formula, space group, system, method, remark, result, experimental value
AuAgSb3, C2, -, LDA, -, density of states within about 0.2 eV of the Fermi level 0.435 states/eV per atom, -
TiAs (titanium monoarsenide), Fm-3m, using the ZrAs cell parameters, r2SCAN, -, density of states within about 0.2 eV of the Fermi level 1.016 states/eV per atom; mean Fermi velocity 3.656 10⁵ m/s, -
AgAlMo2O8, P2/c, -, r2SCAN, -, mean distance from the Mo site to its 6 nearest neighbours 1.962 Å, -
SnPtS2Se2, -, "sheet, +2.4% biaxial strain in its plane", optB88-vdW, -, ionization potential 5.92 eV, -
IrCuAl, C2/m, at 8 GPa, PET-MAD-S 1.6 (machine-learned potential), -, volume 12.7 Å³/atom, -
Hf2SnSiO8, I-4m2, -, MACE-MPA-0 (machine-learned potential), -, bulk modulus 198 GPa, -
Al2AsP, P-4m2, [110] axis strained uniaxially by -1%, PBE, -, lattice constant a 3.959 Å; lattice constant c 5.634 Å; density 3.007 g/cm³; mean distance to the nearest neighbour 2.415 Å; shortest distance from Al to its first shell of neighbours 2.400 Å; longest distance from Al to its first shell of neighbours 2.459 Å, -
Ge2SSe, Pmn21, +2.4% isotropic strain within the (010) plane, rev-vdW-DF2, -, longest distance from Se to its first shell of neighbours 2.604 Å; strain normal to the (010) plane -1.138 %, -
zinc-blende indium(III) phosphide, -, -2% isotropic strain within the (001) plane, GFN1-xTB (tight binding), without LO-TO splitting, highest zone-center phonon 344 cm-1, "unstrained InP (zinc blende (B3), F-43m): highest zone-centre phonon = 306.9 cm⁻¹ (confocal micro-Raman)"
BiMnO3, R3m, "-3% biaxial strain in the (11-20) plane, other dimensions held", PBE, -, "largest spin moment on one atom 3.638 μB; energy relative to the unstrained cell 18.60 meV/atom; mean in-plane stress, positive in tension -7.800 GPa", "unstrained BiMnO3 (monoclinic perovskite, C2): ordered moment = 3.2 μB (for Mn, 20 K, neutron powder diffraction)"
CuAu-ordered GaAlN2, -, +2% isotropic strain within the (001) plane, HSE06@PBE, -, computed smallest direct gap 3.835 eV, -
Ag, Fm-3m, -, LDA, -, volume 16.0 Å³/atom, volume = 16.87 Å³/atom (diffraction)
YAlO3 (yttrium monoaluminate), R-3c, -1.5% isotropic strain within the (0001) plane, PET-OMat-S (machine-learned potential), -, volume 10.1 Å³/atom, unstrained YAlO3 (P63/mmc): volume = 12.34 Å³/atom (diffraction)
Au2ZnSnSe4, Aem2, -, AM05, doubtful: it includes the strain energy of another functional's geometry, formation energy -0.18 eV/atom, -
Mg4TeSe3, R3m, -, PBEsol, -, formation energy -1.10 eV/atom, -
ZrTiCu2, Pmma, -, EAM (force field), doubtful: it relaxed to a cell whose proportions differ from the given one's by over 8%, lowest optical phonon at the zone centre (negative if imaginary) 20.76 cm⁻¹, -
InGa, Aem2, [001] axis strained uniaxially by +2.4%, r2SCAN, -, "density of states within about 0.2 eV of the Fermi level 0.200 states/eV per atom; energy relative to the unstrained cell 2.483 meV/atom; uniaxial stress, positive in tension 1.610 GPa", -
LiZn5O3F5, R3m, -, SevenNet-0 (machine-learned potential), -, formation energy -1.96 eV/atom, -
InGaO3, R-3, -0.5% isotropic strain within the (0001) plane, r2SCAN, -, strain normal to the (0001) plane 0.447 %, -
Ga7AlP3As5, Cm, -, PET-OMAD-S+D3(BJ) (machine-learned potential), -, volume 21.1 Å³/atom, -
Ga2Al3P3As2, R3m, -, GFN1-xTB (tight binding), -, lowest optical phonon at the zone centre (negative if imaginary) 38.97 cm⁻¹, -
WS3, P6/mmm, -, vdW-DF-C09, doubtful: it includes the strain energy of another functional's geometry, formation energy -0.26 eV/atom, -
WTe2 (tungsten telluride), -, "2D slab, both in-plane lattice constants changed by +1%", WC, -, computed smallest direct gap 1.111 eV, -
KBiO3 (potassium bismuthate), R-3c, -, PBE+D3(BJ), doubtful: the gap is so narrow that the bands may be crossed or inverted, computed band gap 0.07 eV, KBiO3 (phase not stated): band gap = 2.04 eV
AgTaAs2, R-3m, -, PBEsol, -, density of states within about 0.2 eV of the Fermi level 0.390 states/eV per atom; mean Fermi velocity 4.146 10⁵ m/s, -
CsRbCl2, P4/mmm, -1% isotropic strain within the (001) plane, PBE, -, electron effective mass 0.37 m_e, -
CsCl-type AuMg, -, -, PBE, -, bulk modulus 83 GPa, -
Cs2NiAsI, Ima2, -, LDA, -, volume 34.8 Å³/atom, -
CoNbO4, Cmmm, at 15 GPa, PBEsol, -, volume 9.5 Å³/atom, CoNbO4 (C2/m) at ambient pressure: volume = 11.76 Å³/atom (diffraction)
ScIn2AlO6, R3, -, LDA, -, formation energy -2.88 eV/atom, -
CaCoCrO4, Pnma, -, r2SCAN, -, magnetic moment 0.00 μB/atom, -
CuBiTe2, P3m1, -, PBE, -, density of states within about 0.2 eV of the Fermi level 0.400 states/eV per atom; mean Fermi velocity 4.059 10⁵ m/s, -